First-principles data

AuSc4SeS2 [P2/m], neutral Sc-site vacancy (V_Sc) (next to 1 Au, 3 S and 2 Se), vs. pure elements, 32 atoms/cell | r2SCAN+SOC | formation energy 1.62 eV
Fe2NpSi2 [I4/mmm] | PBEsol | lattice constant a 3.907 Å | lattice constant c 9.283 Å | density 9.492 g/cm³ | mean distance to the nearest neighbour 2.401 Å | shortest distance between two atoms 2.247 Å [experimental value: a = 3.87 Å (ThCr2Si2 type)]
InCsBr3(110) slab [Fm-3m], film thickness 16.1 Å | r2SCAN+rVV10 | ionization potential 5.24 eV
Mg2AuSn [P4/mmm], (110) surface, 13.8 Å film | r2SCAN+rVV10 (remark: doubtful: it includes the strain energy of another functional's geometry) | surface energy 0.87 J/m²
Pt2PTe3 [P-3m1] | PBEsol | formation energy -0.32 eV per atom
TlInBr3 [R3], Ga substituting for Tl (site 1 of 2), 1 in 6 | DD-r2SCANH | calculated widest gap near the Fermi level 3.071 eV | calculated gap between filled and empty levels 3.071 eV
Ag12In3Sn [Fmmm], neutral Ag-on-In antisite (site 1 of 2), 32-atom cell | r2SCAN | density of states within about 0.4 eV of the Fermi level 0.300 states/eV per atom
Ag2MgGeTe4 [I-42m], neutral Mg-on-Ag antisite (Mg_Ag), vs. pure elements, 32 atoms/cell | r2SCAN | formation energy -1.25 eV
Cs2KIrH6 [Fm-3m] | PBEsol (remark: doubtful) | hole mass (harmonic mean over directions) 7.512 m_e
ZrBaAs2O8 [C2/m], Sr on the Ba site (Sr_Ba), sublattice concentration 1/4 | HISS | calculated widest gap near the Fermi level 6.883 eV | calculated gap between filled and empty levels 6.883 eV
Mg2GaSbN4 [Pmc21] | PBEsol | volume 13.0 Å³ per atom
MoP [I4_1md] | r2SCAN+SOC | formation energy -0.66 eV per atom
Zn2Hg3Cd3Se8 [Cmm2], Sb on the Se site (Sb_Se) (next to 2 Cd, 1 Hg and 1 Zn), sublattice concentration 1/16 | HSE06 (remark: doubtful: it includes the strain energy of another functional's geometry) | substitution energy 2.29 eV
AlGa2La4(10-11) slab [R-3m], film thickness 8.8 Å | r2SCAN | density of states within about 0.2 eV of the Fermi level 0.720 states/eV per atom
Mg2SSe [Pmmn], (100) surface, 9.4 Å film | HSE06@PBE | ionization potential 5.55 eV
Rh2Si [Pnma] | r2SCAN | volume 13.1 Å³ per atom
VAg2AsO6 [P-1], P on the As site (P_As), sublattice concentration 1/4 | r2SCAN | lattice constant a 6.363 Å | lattice constant b 6.378 Å | lattice constant c 7.039 Å | mean distance from the doped site to its 4 nearest neighbours 1.543 Å | change in volume per atom -1.601 %
Mo4WNb2Ta [P2/m] | r2SCAN | density of states within about 0.4 eV of the Fermi level 0.551 states/eV per atom | shear modulus (Hill average) 96.32 GPa | Young's modulus (Hill average) 255.4 GPa | energy of mixing from TaNb3Mo4 and TaW3Mo4 in the P2/m structure -10.84 meV/atom | Poisson's ratio (Hill average) 0.326 | longitudinal speed of sound in a polycrystal 5.622 km/s
SnGe2STe2 [Pm], Bi on the Sn site (Bi_Sn) (next to 3 S and 3 Te), sublattice concentration 1/4 | r2SCAN | lattice constant a 7.383 Å | lattice constant b 4.137 Å | lattice constant c 11.08 Å | mean distance from the doped site to its 6 nearest neighbours 3.196 Å | change in volume per atom -1.209 %
YMo2Si2C [P4/mmm], neutral Y vacancy, 48-atom cell, from the pure elements | r2SCAN+D3(BJ)-ATM | formation energy 4.90 eV
SnIn2O5 [Cmcm] | SG4 (remark: doubtful) | hole mass (harmonic mean over directions) 1.170 m_e
SnCaO3 [R-3], Mo on the Sn site (Mo_Sn), sublattice concentration 1/6 | rVV10+U | calculated widest gap near the Fermi level 0.856 eV [experimental value: undoped SnCaO3 (R-3): band gap 4.4 eV (powder, optical absorption)]
Fe2YbGe2(100) slab [I4/mmm], film thickness 7.7 Å | HISS (remark: doubtful: the result may owe much to the strain of another method's geometry) | net magnetic moment 0.91 μB per atom
VS2 [P42/mnm] | optB86b-vdW+SOC | density of states within about 0.4 eV of the Fermi level 0.826 states/eV per atom